Experiment gives InN (F-43m) a highest zone-centre phonon of 457 cm⁻¹ (film, Raman scattering). w-InN was studied in GFN1-xTB (tight binding) (remark: without LO-TO splitting), where its highest optical phonon frequency at Γ equals 432 cm^-1.